pyrite-type PtP2 (Pa-3)
functional: DFT-PBEsol
G_VRH: 125.0 GPa
VRH-averaged elastic modulus E: 309.5 GPa
elastic stiffness constant C11: 430.5 GPa
elastic stiffness constant C12: 79.75 GPa
elastic stiffness constant C44: 99.43 GPa

KInS2 (R-3m)
functional: DFT-PBEsol
G_VRH: 25.78 GPa
VRH-averaged elastic modulus E: 65.70 GPa
elastic stiffness constant C11: 88.01 GPa
elastic stiffness constant C12: 36.69 GPa
elastic stiffness constant C13: 27.32 GPa

GaAl2P2N (I-4m2)
functional: PET-OMat-S+D3(BJ) (machine-learned potential)
G_VRH: 61.27 GPa
VRH-averaged elastic modulus E: 154.1 GPa
elastic stiffness constant C11: 210.4 GPa
elastic stiffness constant C12: 45.33 GPa
elastic stiffness constant C13: 78.80 GPa
elastic stiffness constant C33: 135.8 GPa

Pb2CdTe3 (P-3m1)
functional: WC
G_VRH: 19.86 GPa
VRH-averaged elastic modulus E: 52.37 GPa
elastic stiffness constant C11: 74.55 GPa
elastic stiffness constant C12: 33.42 GPa
elastic stiffness constant C13: 38.22 GPa
elastic stiffness constant C33: 63.76 GPa

rock-salt YS (Fm-3m)
functional: PET-OMAD-S (machine-learned potential)
G_VRH: 40.73 GPa
VRH-averaged elastic modulus E: 107.1 GPa
elastic stiffness constant C11: 244.8 GPa
elastic stiffness constant C12: 21.95 GPa
elastic stiffness constant C44: 17.49 GPa
ν (Hill average): 0.315
measured: shear modulus = 48.88 GPa (single crystal, isotropic average of ultrasonic single-crystal elastic constants), Young's modulus = 125.5 GPa (single crystal, isotropic average of ultrasonic single-crystal elastic constants), C11 = 250 GPa, C12 = 20 GPa, C44 = 30 GPa, Poisson's ratio = 0.284 (single crystal, isotropic average of ultrasonic single-crystal elastic constants)

LiH (Fm-3m)
functional: PET-OMAD-S (machine-learned potential)
G_VRH: 37.61 GPa
VRH-averaged elastic modulus E: 84.54 GPa
elastic stiffness constant C11: 87.12 GPa
elastic stiffness constant C12: 12.61 GPa
elastic stiffness constant C44: 37.86 GPa
highest Γ-point phonon frequency of the simulation cell: 986.3 1/cm
measured: shear modulus = 35.6 GPa (powder, ultrasonic pulse-echo), Young's modulus = 76 GPa (polycrystal, 298 K, 7Li isotope, ultrasound), C11 = 67.2 GPa (298 K, adiabatic, 7Li isotope), C12 = 14.85 GPa (single crystal, 298 K, natural Li isotopes, adiabatic), C44 = 46.37 GPa (single crystal, 298 K, 7Li isotope, adiabatic)

hcp Tc (P63/mmc)
functional: PET-OMAD-S (machine-learned potential)
G_VRH: 103.5 GPa
VRH-averaged elastic modulus E: 275.9 GPa
elastic stiffness constant C11: 396.9 GPa
elastic stiffness constant C12: 230.8 GPa
elastic stiffness constant C13: 191.3 GPa
elastic stiffness constant C33: 464.2 GPa
measured: shear modulus = 123 GPa (hcp, polycrystal, 298 K), Young's modulus = 322 GPa (hcp)

half-Heusler TiPtSn (F-43m)
functional: PET-OMAD-S (machine-learned potential)
G_VRH: 54.99 GPa
VRH-averaged elastic modulus E: 146.2 GPa
elastic stiffness constant C11: 203.3 GPa
elastic stiffness constant C12: 112.8 GPa
elastic stiffness constant C44: 62.66 GPa
ν (Hill average): 0.330

AlTiC2 (R-3m)
functional: PET-OMat-S (machine-learned potential)
G_VRH: 90.38 GPa
VRH-averaged elastic modulus E: 237.0 GPa
elastic stiffness constant C11: 350.2 GPa
elastic stiffness constant C12: 121.7 GPa
elastic stiffness constant C13: 157.2 GPa
elastic stiffness constant C33: 309.8 GPa

α-LiGaO2
functional: PET-OMAD-S (machine-learned potential)
G_VRH: 75.29 GPa
VRH-averaged elastic modulus E: 189.5 GPa
elastic stiffness constant C11: 325.9 GPa
elastic stiffness constant C12: 97.94 GPa
elastic stiffness constant C13: 37.58 GPa
elastic stiffness constant C33: 218.4 GPa

rutile GeO2 (P42/mnm)
functional: DFT-PBEsol
G_VRH: 132.8 GPa
VRH-averaged elastic modulus E: 334.0 GPa
elastic stiffness constant C11: 293.6 GPa
elastic stiffness constant C12: 171.6 GPa
elastic stiffness constant C13: 166.8 GPa
elastic stiffness constant C33: 534.0 GPa
measured: shear modulus = 150 GPa (tetragonal), Young's modulus = 378 GPa (tetragonal, isotropic average), C11 = 337.2 GPa (rutile structure, 298 K), C12 = 188.2 GPa (rutile structure, 298 K), C13 = 187.4 GPa (single crystal, ultrasonics), C33 = 599.4 GPa (single crystal, ultrasonics)

AlB2-type YB2 (P6/mmm), at 4 GPa
functional: PET-OMAD-S (machine-learned potential)
G_VRH: 146.4 GPa
VRH-averaged elastic modulus E: 340.6 GPa
elastic stiffness constant C11: 357.4 GPa
elastic stiffness constant C12: 68.99 GPa
elastic stiffness constant C13: 84.78 GPa
elastic stiffness constant C33: 325.2 GPa